Computed values

NbP (space group I41md), neutral V_P, 36-atom cell, P-rich / PET-MAD-S 1.6+D3(BJ) (machine-learned potential) / defect formation energy 4.07 eV
ordered Ge0.5Si0.5O2 (space group Pmn21) / HSE06@PBE / calculated band gap 4.85 eV
L11 NiCu, (11-20) face, 3.7 Å film / PBEsol / surface energy 2.33 J/m²
ordered In0.75Ga0.25Te0.25Se0.75 (space group P3m1) / PBE+D3(BJ) / calculated widest gap near the Fermi level 0.304 eV / calculated gap between filled and empty levels 0.304 eV
Fe5Ni3B4 (space group Pm) / PBE / density 7.691 g/cm³ / mean distance to the nearest neighbour 2.132 Å / lattice constant a 5.035 Å / lattice constant b 4.234 Å / lattice constant c 5.049 Å / β of the conventional cell 90.20 °
TaSiC2 (space group P63mc), (10-10) face, 8.3 Å film / PBE (remark: doubtful: it includes the strain energy of another functional's geometry) / surface energy 1.69 J/m²
GeCSi2O8 (space group P3) / SevenNet-l3i5 (machine-learned potential) / energy of formation -1.98 eV per atom
zinc-blende CdTe (space group F-43m), (110) surface, 9.4 Å film / HSE06@PBE / electron affinity 3.73 eV [expt.: CdTe (zinc blende, F-43m): electron affinity 4.28 eV (300 K)]
ordered AlSb0.5As0.5 (space group P-4m2), Si_Al, 1 in 16 / PBE+D3(BJ) / substitution energy 1.60 eV
Fe (space group Fm-3m), (111) surface, 5.9 Å film / PBE (remark: doubtful) / work function 5.19 eV [expt.: Fe (Im-3m): work function 4.3 eV (single crystal, (111) face)]
Sn8Sb4BrCl3 (space group R-3m) / PBE / energy of mixing from Sn2SbCl and Sn2SbBr in the R-3m structure 1.849 meV/atom
TiGeSi (space group C2/c), (010) face, 16.7 Å film / PBEsol / density of states within about 0.2 eV of the Fermi level 0.484 states/eV per atom
Ca6PBiCl6 (space group P4/mmm) / PBE / lattice constant a 5.889 Å / lattice constant c 11.73 Å
Ga3PAsSb (space group Imm2) / PBEsol / calculated widest gap near the Fermi level 0.252 eV / calculated gap between filled and empty levels 0.252 eV
Pd (space group Fm-3m), (111) surface, 9.1 Å film / PBE / work function 5.28 eV [expt.: work function 5.55 eV ((111) face)]
ordered K0.5Li0.5TaO3 (space group R3) / r2SCAN / volume 12.4 Å³ per atom
WTiMo2Te8 (space group P3m1), neutral Ti_Mo (site 1 of 2), 36-atom cell / rev-vdW-DF2 / density of states within about 0.4 eV of the Fermi level 0.461 states/eV per atom
CoSbS (space group P213), neutral Sb_S, 24-atom cell, from the pure elements / LAK (remark: doubtful: it includes the strain energy of another functional's geometry) / defect formation energy 2.98 eV
ordered ZnS0.5Se0.5 (space group P-4m2), Al_Zn (next to 4 S), 1 in 16 / PBE / calculated widest gap near the Fermi level 1.380 eV / calculated gap between filled and empty levels 0.000 eV
Ga2Te3 (space group Cc), (010) surface, 12.9 Å film / PET-MAD-S 1.6 (machine-learned potential) / surface energy 0.30 J/m²
In2GaPAs2 (space group P3m1), neutral As_i, 24-atom cell, from the pure elements / r2SCAN (remark: doubtful: it includes the strain energy of another functional's geometry) / defect formation energy 2.18 eV
ScPdSb (space group Imm2), neutral Sb_Sc, under +0.75% of biaxial strain in the (110) plane (on the ordered crystal's own axes), 24-atom cell, from the pure elements / PET-OMat-S (machine-learned potential) / defect formation energy 3.09 eV
KI (space group Immm), S_I, under -2.25% of biaxial strain in the (110) plane, 1 in 16 / r2SCAN0 / calculated gap between filled and empty levels 3.146 eV / net spin moment of the cell 1 μB / largest spin moment on one atom 0.514 μB
HfO2, (001) slab, about 8 Å thick, with Ta for the outermost Hf / PBE / electron affinity 3.16 eV
VReSi4 (space group C2/m), (100) face, 3.9 Å film / LDA (remark: doubtful: it includes the strain energy of another functional's geometry) / surface energy 2.60 J/m²
delta-GaSe (space group P63mc), nanosheet, 3 layers / rev-vdW-DF2 / ionization potential 5.50 eV [expt.: GaSe (phase not stated): ionisation energy 5.4 eV]
ZnSiN2 (space group R-3m) / MACE-MPA-0 (machine-learned potential) / volume 8.9 Å³ per atom
LiC (space group Immm), Al substituting for C, 1 in 16 / PBEsol / lattice constant a 3.691 Å / lattice constant b 4.708 Å / lattice constant c 5.391 Å / mean distance from the doped site to its nearest neighbour 1.861 Å / change in volume per atom 2.619 %
Na2SeO4 (space group Fddd), neutral Se_Na, 28-atom cell, from the pure elements / MACE-MPA-0 (machine-learned potential) / defect formation energy 4.99 eV
delafossite CuInO2, (10-10) face, 5.7 Å film / PET-OMat-S+D3(BJ) (machine-learned potential) / surface energy 1.46 J/m²
TaNbN (space group P4/nmm), S_N, 1 in 8 / PBE / density of states within about 0.4 eV of the Fermi level 0.550 states/eV per atom
ordered BiSbSe0.5S1.5Te, nanosheet / PBE / lattice constant a 4.146 Å / lattice constant b 7.181 Å / height between the outermost atoms 7.177 Å